| compound | space group | system | theory | remark | result | experiment |
|---|---|---|---|---|---|---|
| KSbTeO₆ | P3̄1c | (0001) surface | r²SCAN | may be polar | surface energy 1.0 J/m^2 | - |
| NaDyTi2O6 | Imm2 | (130) surface | r2SCAN+U | perhaps lowered by a distortion | surface energy 1.1 J/m^2 | - |
| Co₃TeO₆ | C2/c | - | r2SCAN+U | - | volume per atom 11 A^3/atom | volume = 11.28 Å³/atom (292 K, diffraction) |
| kyanite (Al2SiO5) | P-1 | (010) surface | r²SCAN | - | surface energy 1.3 J/m^2 | - |
| Sc2Ti3Si4 | P21/c | - | r²SCAN | - | total magnetic moment per atom 0.0 Bohr magnetons per atom | - |
| La3SiI3 | I4132 | - | r2SCAN+rVV10 | - | calculated density 5.43 g/cm3; E_compound − E_competing phases -36 meV atom⁻¹; E_coh per atom 4.56 eV per atom; electronic density of states at the Fermi level N(EF) 0.42 per eV per atom | - |
| Mg2NbN3 | C2/c | - | HSE06 | - | calculated smallest direct gap 3.02 eV; calculated band gap with SOC 2.31 eV | - |
| Sb₂Se₂S | Pnma | (100) surface | r2SCAN+rVV10 | - | surface energy 0.2 J/m^2 | - |